formula  symmetry  method  remark  bulk modulus [GPa]  experimental value
TaNbMo2P4  Pmm2  PET-OMAD-S (machine-learned potential)  -  201  -
MgZr2Al  P4/mmm, No. 123  PBEsol  -  82  -
Cd3Ag3Al2  P-62m, No. 189  PBEsol  -  78  -
LiTiPdIn  F-43m  PBEsol  -  118  -
Al2H5F  C2, No. 5  PET-OMAD-S (machine-learned potential)  -  31  -
Zr2AgCd  P4/mmm, No. 123  PBEsol  -  107  -
CaPtSi  P4/nmm, No. 129  HSE06  -  69  -
Pt4S7Te  R3m, No. 160  HSE06  -  59  -
MgCaTe2  P4/mmm, No. 123  BLYP  -  42  -
In6P5As  Pmm2, No. 25  PBEsol  -  65  -
calcite-type scandium borate  -  PBEsol  -  172  bulk modulus = 166 GPa (synchrotron powder XRD in a diamond anvil cell at room temperature)
Co2NiSi3P6  C2  PBEsol  -  120  -
rock-salt indium nitride  Fm-3m, No. 225  r²SCAN  -  186  bulk modulus = 170 GPa
Sr2AgSb  R-3m, No. 166  PBEsol  -  38  -
NbAu3  P4/mmm, No. 123  PET-MAD-S 1.6 (machine-learned potential)  -  136  -
BaScGa  P4/nmm, No. 129  SevenNet-l3i5 (machine-learned potential)  doubtful: it relaxed to a cell whose proportions differ from the given one's by over 8%  26  -